Calculations on Pt4Pd4ZnAg (C2/m) with GAM yield an enthalpy of formation of -0.1 eV per atom.

Calculations on RbBe2BO3F2 (R32) with r2SCAN+D3(BJ) (remark: without LO-TO splitting) yield a highest optical phonon frequency at Γ of 1309 1/cm.

With DFT (r2SCAN), we obtain for Fe2Ni3Au (P4/mmm) (remark: doubtful: it relaxed to a cell whose proportions differ from the given one's by over 8%; without LO-TO splitting) a highest optical phonon frequency at Γ of 269 1/cm.

Calculations on Nb2MnRu (Fm-3m) with PET-OMat-S (machine-learned potential) yield a bulk modulus K of 206 GPa.

Calculations on RbK2ReO4 (I-4) (pressurized to 10 GPa) with DFT (r2SCAN) yield a volume change of -18.20 %.

Calculations on ScGaAl2N4 (Cmmm) with HSE06+BSE yield a refractive index n at 589 nm with electron-hole interaction of 2.590.

With PET-MAD-S 1.6 (machine-learned potential), we obtain for Cs2Sn2BrCl5 (Cm) a wavenumber of the lowest-lying optical phonon at the Brillouin zone centre (negative if imaginary) of -62.90 1/cm.

With DFT (r2SCAN), we obtain for Na2PbCl6 (P-3m1) (remark: doubtful: two programs disagree under PBEsol) a mean atomic volume of 31 Å3/atom.

Calculations on RbCuS (Cmcm) with hybrid DFT (HSE06) yield a theoretical E_g of 2.8 eV.

With hybrid DFT (HSE06), we obtain for HgZn3S3Se (R3m) a theoretical E_g of 1.8 eV.

Calculations on CaAgTeCl (R-3m) with HSE06+D3 yield a mean atomic volume of 26 Å3/atom.

With revTPSS, we obtain for Ru2AlGa (P4/mmm) a mean atomic volume of 13 Å3/atom.

Calculations on Mg2OS (Pmmn) (at 4 GPa) with PET-OMat-S (machine-learned potential) yield a mean atomic volume of 14 Å3/atom.

With SG4, we obtain for LiSrP (P-6m2) (ε_biax = +2.4% in the (11-20) plane) a theoretical minimum direct band gap of 0.968 eV.

Calculations on zinc-blende HgTe (pressurized to 2 GPa) with Stillinger-Weber (force field) yield a mean atomic volume of 32 Å3/atom. Experiment gives HgTe (F-43m) at ambient pressure a volume of 33.70 Å³/atom (diffraction).

Calculations on La3C (R-3m) with DFT (PBEsol) (remark: without LO-TO splitting) yield a highest optical phonon frequency at Γ of 331 1/cm.

Calculations on Ta4WMoRu2 (Amm2) with DFT (PBEsol) yield a Debye temperature derived from elastic moduli of 369.8 K.

Calculations on GaAlAs2Sb4 (Cm) with DFT (r2SCAN) yield a theoretical E_g of 0.0 eV.

With SCAN+rVV10, we obtain for Zr2RuCo3 (R-3m) (remark: doubtful: the cells may be in different spin or electronic states, so their differences needn't come from the stated change) a mean density of states in a window of roughly ±0.2 eV centred on E_F of 1.082 states/eV per atom.

With PET-MAD-S 1.6 (machine-learned potential), we obtain for Nb2Pt (I4/mcm) (pressurized to 3 GPa) a wavenumber of the lowest-lying optical phonon at the Brillouin zone centre (negative if imaginary) of 89.79 1/cm.

With PET-OMAD-S (machine-learned potential), we obtain for CaIrPd (Imma) a wavenumber of the lowest-lying optical phonon at the Brillouin zone centre (negative if imaginary) of 75.55 1/cm.

Calculations on Ag2Au2SnPbO4 (C2) (+1% biaxial strain in the (001) plane) with DFT (r2SCAN) yield a mean atomic volume of 18 Å3/atom.

With DFT (r2SCAN), we obtain for monoclinic BaBiO3 (C2/m) (ε_biax = +2% in the (001) plane) a mean atomic volume of 17 Å3/atom. Experiment gives unstrained BaBiO3 (C2/m) a volume of 16.51 Å³/atom (diffraction).

With DFT (r2SCAN), we obtain for SrAuH3 (R3m) an enthalpy of formation of -0.4 eV per atom.

With DFT-LDA, we obtain for GaAl4As3Sb2 (R3m) an electron band mass of 0.10 m0.

Calculations on K2AgSb (Cmcm) (-0.75% uniaxial strain parallel to [100]) with PET-OMat-S+D3(BJ) (machine-learned potential) yield a mean atomic volume of 33 Å3/atom. Experiment gives unstrained K2AgSb (C2221) a volume of 33.97 Å³/atom (diffraction).

Calculations on LaCuAl2Ga (I4mm) (+1.5% biaxial strain in the (001) plane) with rMS-RPBEl yield a mean density of states in a window of roughly ±0.2 eV centred on E_F of 0.291 states/eV per atom, an elastic strain energy of 2.959 meV/atom and a mean biaxial stress (tension positive) of 1.767 GPa.

Calculations on Sc3CoIn2 (P4/mmm) (biaxially strained by +2.4% in the (110) plane, cell otherwise fixed) with hybrid DFT (HSE06) yield a theoretical E_g of 0.0 eV.

Calculations on ZnTiTeO6 (P312) with RPA@r2SCAN yield an enthalpy of formation of -1.9 eV per atom.

Calculations on AgCuV2O4 (P-6m2) with optB86b-vdW yield a magnetization M of 0.1 μB/atom.

With DFT (PBEsol), we obtain for LuAgSSe (R-3m) an enthalpy of formation of -1.2 eV per atom.

Calculations on IrAl5 (Pmmm) with PET-OMAD-S (machine-learned potential) (remark: without LO-TO splitting) yield a highest optical phonon frequency at Γ of 408 1/cm.